First-principles data

YZr2Ga9 [P4/mmm], neutral Ga vacancy (site 3 of 4), 24-atom cell, from the pure elements | DFT-PBEsol | formation energy E_f: 0.93 eV
ordered InGa0.5Al0.5Se3(0 0 1) surface [C2/c], thickness t = 5.3 Å | DFT-r2SCAN | VBM depth below vacuum: 5.78 eV
InZr2(0 0 1) surface [C2/m], thickness t = 20.7 Å | DFT-PBEsol | electron work function: 3.81 eV
InY2Zn, (110) film, t ≈ 8 Å, outermost In atoms replaced with Cd | DFT-r2SCAN (remark: doubtful) | mean density of states in a window of roughly ±0.2 eV centred on EF: 0.880 states/eV per atom
η-N2Ti3 [R-3m] | PET-MAD-S 1.6 (machine-learned potential) | ΔEf: -1.70 eV atom⁻¹
AtBaBiSr [R3m], substitutional sodium impurity at the strontium site (Na_Sr), sublattice concentration 1/7 | DFT-r2SCAN | lattice parameter a: 5.034 Å | unit-cell edge length c: 24.95 Å | mean dopant–neighbour distance over the 6 closest atoms: 3.595 Å | ΔV/V (per-atom volumes): -0.449 %
MgGa [P-6m2], (11-20) surface, 7.9 Å film | PET-OMAD-S (machine-learned potential) | E_surf: 0.64 J/m^2
monazite-type CaO4Se, neutral lithium interstitial (Li_i), cell size N_atoms = 24 | mTASK | cell spin magnetic moment: 1 Bohr magnetons | largest atomic spin magnetic moment: 0.339 Bohr magnetons
MgPtTe [F-43m], neutral magnesium vacancy (V_Mg), 24 atoms per supercell, pure elements as reference | DFT (LDA) (remark: doubtful: it includes the strain energy of another functional's geometry) | formation energy E_f: 1.83 eV
Sc2Ni2In, (100) film, about 7 Å thick (on the ordered crystal's own axes), with Cu for the outermost Ni | DFT-r2SCAN | electron work function: 3.62 eV
AgNCO [P21/m], sheet, 2 layers | HISS | calculated lowest direct bandgap: 5.133 eV | orientationally averaged effective hole mass (harmonic average): 1.159 m_e
CdCu2S2SiTe2(1 1 0) surface [Fmm2], thickness t = 8.6 Å | HSEsol | VBM depth below vacuum: 5.89 eV
Sr2NbN3 [C2/c], Ta substituting for Nb, 1 in 4 | DFT-HSE06 | substitutional energy: -0.33 eV
Ir3Mg2Sb(10-10) surface [P-3m1], thickness t = 11.5 Å | DFT-PBEsol | electron work function: 4.18 eV
Ge6MgNi6(10-11) surface [P6/mmm], thickness t = 7.6 Å | DFT-PBEsol | E_surf: 1.29 J/m^2
Zn3V2O8 [Cmce], Br substituting for O (4-fold site), 1 in 16 | DFT-HSE06 (remark: doubtful) | calculated largest energy gap near the Fermi level: 2.588 eV [observed: undoped Zn3V2O8 (Cmce): band gap = 2.96 eV (powder, UV-vis absorption edge with integrating sphere)]
Bi2Ca3HNa [Immm] | DFT-HSE06 | calculated lowest direct bandgap: 1.893 eV
BaGa3Ni(1 0 0) surface [I4mm], thickness t = 11.0 Å | DFT-HSE06 | calculated energy band gap: 0.00 eV
CuPd3Y4 [Pmm2], neutral palladium self-interstitial (Pd_i), 32 atoms per supercell, pure elements as reference | PET-MAD-S 1.6 (machine-learned potential) | formation energy E_f: -0.33 eV
Al7Cu [P4/mmm], neutral copper antisite on the aluminum site (Cu_Al) (site 3 of 4), cell size N_atoms = 32 | SG4 | mean density of states in a window of roughly ±0.4 eV centred on EF: 0.374 states/eV per atom
Ga3GeNi4 [R3], neutral germanium antisite on the nickel site (Ge_Ni) (next to 6 Ga, 1 Ge and 6 Ni), cell size N_atoms = 32 | DFT-r2SCAN | mean density of states in a window of roughly ±0.4 eV centred on EF: 0.328 states/eV per atom
Cu3SbS4 [Pmn21], Bi substituting for Sb, 1 in 4 | r²SCAN+SOC | mean density of states in a window of roughly ±0.4 eV centred on EF: 0.391 states/eV per atom
AuPd2Se3 [P-3m1], neutral gold vacancy (V_Au), cell size N_atoms = 36 | DFT-HSE06 | mean density of states in a window of roughly ±0.4 eV centred on EF: 0.298 states/eV per atom
enargite AsCu3S4, substitutional mercury impurity at the copper site (Hg_Cu) (site 1 of 2), sublattice concentration 1/12 | DFT-r2SCAN | lattice parameter a: 7.513 Å | cell parameter along the b axis: 6.448 Å | unit-cell edge length c: 6.181 Å | mean dopant–neighbour distance over the 4 closest atoms: 2.559 Å | ΔV/V (per-atom volumes): 3.422 %
CsHNaP(11-20) surface [P3m1], thickness t = 10.2 Å | HISS | calculated lowest direct bandgap: 1.849 eV
Ba4SrSn3O12 [Im-3m], neutral O vacancy (next to 2 Sn), 40-atom cell | DFT-r2SCAN | mean density of states in a window of roughly ±0.4 eV centred on EF: 0.710 states/eV per atom
CoRuSc4 [I422], neutral scandium antisite on the cobalt site (Sc_Co), cell size N_atoms = 24 | AM05 | mean density of states in a window of roughly ±0.4 eV centred on EF: 1.130 states/eV per atom
CuGeSiTi(1 0 0) surface [P4/nmm], thickness t = 10.8 Å | DFT-HSE06 | electron work function: 4.61 eV
Cr2MnV [I4/mmm] | optB86b-vdW | calculated energy band gap: 0.00 eV
MnSe(11-20) surface [P6_3/mmc], thickness t = 9.4 Å | DFT-PBEsol (remark: not the ground state) | calculated energy band gap: 0.00 eV [observed: bulk MnSe (NaCl type, Fm-3m): band gap = 2.5 eV]
Cu2SeSnTe3Zn [Cm] | DFT-r2SCAN | mean density of states in a window of roughly ±0.2 eV centred on EF: 0.058 states/eV per atom
BaO5PbSr2 [P-42m] | DFT-PBEsol | V/N: 19.1 Å^3/atom